Computed values

Q: What does r2SCAN+D3(BJ)-ATM give for TaWMo2As4 (Pmm2)?
A: The volume is 16 Å³ per atom.

Task: estimate the r2SCAN+SOC result for BeHg3Te3S (R3m).
Answer: volume 29 Å³ per atom

Q: What does r2SCAN+SOC give for Zr2P2O (C2/m, monoclinic)?
A: The volume is 19 Å³ per atom.

Task: estimate the CAM-B3LYP result for chalcopyrite AgTlSe2 (biaxial ε∥ = -2.25%, (100) plane).
Answer: volume 29 Å³ per atom
In experiments on unstrained AgTlSe2 (P-31m), the volume is 28.01 Å³/atom (diffraction).

Q: What does DFT (r2SCAN) give for Na2LaTlI6 (R3, rhombohedral) (P = 1 GPa)?
A: The volume is 41 Å³ per atom.

Q: What does DFT (r2SCAN) give for In3AlP2Sb2 (P3m1, trigonal)?
A: The volume is 29 Å³ per atom.

Task: estimate the HSEsol result for PdCo8 (I4/mmm, tetragonal) (biaxial ε∥ = +2%, (001) plane) (remark: doubtful: the cells may be in different spin or electronic states, so their differences needn't come from the stated change).
Answer: volume 12 Å³ per atom

Q: What does rVV10 give for CuC2N3 (Cmcm) (+1% biaxial strain in the (010) plane) (remark: doubtful: it relaxed to a cell whose proportions differ from the given one's by over 8%)?
A: The volume is 13 Å³ per atom.

Task: estimate the MACE-MPA-0 (machine-learned potential) result for Rb3Li2I5 (Immm) (remark: doubtful: the cell's symmetry or starting geometry may have kept it from a lower structure).
Answer: volume 40 Å³ per atom

Task: estimate the SCAN result for IrCu2Ga (P4/mmm).
Answer: volume 13 Å³ per atom

Task: estimate the DFT (r2SCAN) result for CN (Pnnm, orthorhombic) (biaxial ε∥ = -0.5%, (010) plane).
Answer: volume 6 Å³ per atom

Q: What does PBEsol+D3(BJ) give for SrAu (R-3m) (remark: doubtful: it relaxed to a cell whose proportions differ from the given one's by over 8%)?
A: The volume is 32 Å³ per atom.
As measured, SrAu (P21/m) has a volume of 29.10 Å³/atom (diffraction).

Task: estimate the HISS+SOC result for PbSiC (Cm).
Answer: volume 22 Å³ per atom

Task: estimate the SevenNet-l3i5 (machine-learned potential) result for PtCoO2 (R-3m, rhombohedral).
Answer: volume 11 Å³ per atom

Q: What does mBEEF give for Ba4SbTe2Cl (I4/mmm)?
A: The volume is 43 Å³ per atom.

Task: estimate the DFT (PBEsol) result for Ta2Nb2CN (P3m1, trigonal) (biaxial ε∥ = +2%, (0001) plane).
Answer: volume 14 Å³ per atom

Q: What does DFT (PBEsol) give for MgZn3O4 (P-43m) (-4.5% uniaxial strain along [001])?
A: The volume is 12 Å³ per atom.

Task: estimate the AM05 result for Sr2Ag (Pnnm, orthorhombic) (P = 1 GPa).
Answer: volume 39 Å³ per atom

Task: estimate the PET-MAD-S 1.6 (machine-learned potential) result for HfNbRuZn (I4/mmm) (remark: doubtful: it relaxed to a cell whose proportions differ from the given one's by over 8%).
Answer: volume 17 Å³ per atom

Task: estimate the PET-OMat-S+D3(BJ) (machine-learned potential) result for Cs2SnBr2Cl2I2 (Fmmm, orthorhombic).
Answer: volume 38 Å³ per atom

Q: What does DFT (r2SCAN) give for Li3MoO3F3 (R3, rhombohedral) (P = 6 GPa)?
A: The volume is 9 Å³ per atom.

Q: What does DFT (PBEsol) give for Cu2Al (Cmcm, orthorhombic)?
A: The volume is 12 Å³ per atom.

Task: estimate the SevenNet-0 (machine-learned potential) result for Nb2AuC (R-3m, rhombohedral).
Answer: volume 16 Å³ per atom

Task: estimate the MACE-MPA-0 (machine-learned potential) result for Li3Lu2ScTe6 (P-31m).
Answer: volume 27 Å³ per atom

Q: What does rev-vdW-DF2 give for ScCo4Zn (F-43m)?
A: The volume is 13 Å³ per atom.

Q: What does SevenNet-0 (machine-learned potential) give for Ga6P2As3Sb (P-4m2, tetragonal) (biaxial ε∥ = +1%, (001) plane)?
A: The volume is 24 Å³ per atom.

Q: What does DFT (r2SCAN) give for Hg3ZnS2Se2 (Cmm2)?
A: The volume is 26 Å³ per atom.

Q: What does r2SCAN+D3(BJ) give for CsBrF2 (R-3m, rhombohedral) (biaxial ε∥ = -1.5%, (0001) plane)?
A: The volume is 22 Å³ per atom.

Q: What does DFT (r2SCAN) give for TaNb7AlGaGe2 (P1, triclinic)?
A: The volume is 17 Å³ per atom.

Q: What does DFT (PBEsol) give for Ag2Al2Se2TeS (P1, triclinic) (P = 4 GPa)?
A: The volume is 23 Å³ per atom.

Task: estimate the BEEF-vdW result for In3AlSb2As2 (R3m, rhombohedral) (biaxial ε∥ = +1.2%, (0001) plane).
Answer: volume 32 Å³ per atom

Q: What does hybrid DFT (HSE06) give for FeGa2Te4 (P-42m, tetragonal) (under uniaxial strain of -2.4% in the [001] direction) (remark: not the ground state)?
A: The volume is 31 Å³ per atom.